Simulation summary

* YGaO3 (space group Pm-3m): WC electron effective mass 0.49 m_e
* triclinic C5H5NTe3 (space group P-1, #2), ε_biax = +2.4% in the (001) plane: HSE06+D3(BJ) calculated smallest direct gap 0.985 eV
* orthorhombic Ni5Fe (space group Pmmm, #47): DFT-PBEsol magnetic moment 0.95 μB/atom
* hexagonal AlCu2Ta (space group P6_3/mmc, #194): EAM (force field) (remark: without LO-TO splitting) highest zone-center phonon 303 cm-1
* In3Ga2P5 (space group P4/mmm): SCAN+rVV10 (remark: doubtful) density of states within about 0.2 eV of the Fermi level 0.317 states/eV per atom
* hexagonal SiP2O7 (silicon pyrophosphate) (space group P6_3/m, #176): DFT (r2SCAN) volume 11.6 Å³/atom [expt.: SiP2O7 (P21/c): volume 11.01 Å³/atom (diffraction)]
* tetragonal Cu5AgNb2Ti2 (space group P4mm, #99): PET-OMat-S (machine-learned potential) elastic constant C11 143.4 GPa, elastic constant C12 151.9 GPa, elastic constant C13 100.1 GPa, elastic constant C33 211.2 GPa, elastic constant C44 40.21 GPa
* Sc3Y2Ga2N7 (space group R3m), -1.2% biaxial strain in the (0001) plane: EV93 calculated band gap 0.60 eV
* trigonal Ta2SrCa3O9 (space group P-3m1, #164): TPSS (remark: doubtful: it includes the strain energy of another functional's geometry) formation energy -2.91 eV/atom
* monoclinic CI3F3Si (space group C2/m, #12), pressure: 3 GPa: HSE06+D3 longest distance from I to its first shell of neighbours 2.388 Å, change in volume -24.20 %
* TiNbV2N4 (space group P4/mmm), +2% biaxial strain in the (110) plane: DFT-PBEsol density of states within about 0.2 eV of the Fermi level 0.715 states/eV per atom, energy relative to the unstrained cell 15.22 meV/atom, mean in-plane stress, positive in tension 13.05 GPa
* fcc argon: r2SCAN+D3(BJ) median energy of the optical transitions 15.97 eV